With PBE, we obtain for rhenium(III) oxide in R-3c a shear modulus μ of 132 GPa and an E of 345 GPa.

With r2SCAN+rVV10, we obtain for B3O4F in Cmc2_1 a total magnetic moment per atom of 0.0 μB/atom.

Calculations on In2Co9Lu3 in Cmmm (double counting: fixed, kelvin: 600) with PBEsol+DMFT at 600 K with a fixed double counting yield a proportion of states on the magnetic ions at the poorer edge of the DMFT band gap, defined as 0 if the gap is absent or set by a broad band of 0.0 % and a mean long-time local moment on cobalt in dynamical mean-field theory of 0.7 Bohr magnetons.

Experiment gives K3Cu2F7 (I4/mmm) a volume of 14.77 Å³/atom (diffraction). Calculations on K3Cu2F7 in I4/mmm with r²SCAN yield a mean atomic volume of 14 Å^3/atom.